Calculated properties

When rhombohedral CdZn4SSe4 (space group R3m, #160) (+1.5% [0001] uniaxial strain) is calculated with GGA-PBE, the mean atomic volume is 24.2 A^3/atom.
We ran BLYP on monoclinic Cd2SSe (space group Pm, #6) and found that its heat of formation is -0.74 eV/atom.
When trigonal CaCd2P2 (space group P-3m1, #164) is calculated with PBE+D3, the hole effective mass (harmonic mean over directions) is 0.188 m0.
When Hf3Ti2O10 (space group I4/mmm) (on the lattice of Hf3Zr2O10) is calculated with GGA-PBEsol, the calculated band gap is 1.29 eV.
We ran GGA-PBEsol on tetragonal TaNbO5 (space group I4mm, #107) and found that its heat of formation is -2.69 eV/atom.
When orthorhombic PdHg2Zn (space group Pmm2, #25) (+1.5% (001) biaxial strain) is calculated with GGA-PBEsol, the mean density of states in a window of roughly ±0.2 eV centred on EF is 0.343 states/eV per atom and the avg. in-plane stress (+ = tension) is 0.786 GPa.
We ran GW (G₀W₀@PBE) on orthorhombic TlAlPAs (space group Pmm2, #25) and found that its calculated band gap is 0.55 eV.
When Mg2Zn3O5 (space group R3m) is calculated with DFT-LDA (remark: doubtful: it includes the strain energy of another functional's geometry), the heat of formation is -2.06 eV/atom.
When tetragonal CdTiCo6C2 (space group P4/mmm, #123) is calculated with MACE-MPA-0 (machine-learned potential), the B0 is 206 GPa.
When CeAgCuGe2 (space group I-4m2) (+1% biaxial strain in the (001) plane, other dimensions held) is calculated with GGA-PBEsol (remark: doubtful), the mean density of states in a window of roughly ±0.2 eV centred on EF is 1.432 states/eV per atom and the spin polarization around the Fermi energy is 77.03 %.
We ran PET-MAD-S 1.6 (machine-learned potential) on SnSi5 (space group P3m1) (+1% biaxial strain in the (0001) plane, other dimensions held) and found that its min. optical phonon freq. at Γ (imag. as negative) is 70.07 1/cm.
In the lab, GeO2 (argutite, P42/mnm) shows a density of 6.28 g/cm³ (from X-ray cell). When beta-quartz GeO2 is calculated with GGA-PBE, the ρ is 3.435 g cm⁻³, the cell length a is 5.427 Å and the c lattice constant is 5.948 Å.
As measured, LiI (P63mc) has an optical gap of 6.12 eV (film, exciton spectrum). We ran HSE06@PBE on LiI (space group P63mc) and found that its calculated band gap is 5.36 eV.
Experimentally, unstrained MgS (rock salt, Fm-3m) has a static permittivity of 11. We ran GGA-PBEsol on rocksalt MgS (space group Fm-3m, #225) (+1.5% (111) biaxial strain) and found that its εs is 15.8.
We ran DFT-LDA on monoclinic Pb5S4Se (space group C2/m, #12) and found that its mean atomic volume is 25.6 A^3/atom.
We ran PET-OMAD-S (machine-learned potential) on monoclinic Zr4Co2In5 (space group P2/m, #10) (+3% (001) biaxial strain) and found that its mean atomic volume is 20.5 A^3/atom.
When trigonal Cd2AsBr (space group P3m1, #156) is calculated with r²SCAN+rVV10, the min. optical phonon freq. at Γ (imag. as negative) is 27.17 1/cm.
When tetragonal HgClI (space group P-4m2, #115) is calculated with DFT-LDA (remark: doubtful: it relaxed to a cell whose proportions differ from the given one's by over 8%), the mean atomic volume is 30.8 A^3/atom.
We ran DFT-LDA on trigonal Ga4N2PAs (space group P3m1, #156) (+0.75% [0001] uniaxial strain) and found that its mean density of states in a window of roughly ±0.2 eV centred on EF is 0.073 states/eV per atom, its strain energy Es is 0.623 meV/atom and its uniaxial stress (tension positive) is 1.520 GPa.
When tetragonal Pt2CuAl6 (space group I4/mmm, #139) (+0.75% (001) biaxial strain) is calculated with EAM (force field), the mean atomic volume is 17.0 A^3/atom.
In the lab, unstrained CeO2 (cubic, Fm-3m) shows a band gap of 3.2 eV. We ran MS2 on ceria (CeO2) (space group Fm-3m) (+2% biaxial strain in the (111) plane) and found that its calculated band gap is 2.16 eV.
We ran GGA-PBE on CdZnTe2 (space group P3m1) (+2% biaxial strain in the (0001) plane) and found that its hole effective mass (harmonic mean over directions) is 0.171 m0, its strain energy Es is 5.272 meV/atom and its avg. in-plane stress (+ = tension) is 1.339 GPa.
We ran vdW-DF-C09 on rhombohedral ScAlB2N4 (space group R3m, #160) and found that its calculated minimum vertical band gap is 2.684 eV.
As measured, ZnS (F-43m) has a static permittivity of 8.9 (300 K, oscillator fit to infrared reflectivity). We ran GGA-PBE on 15R-ZnS and found that its εs is 9.3.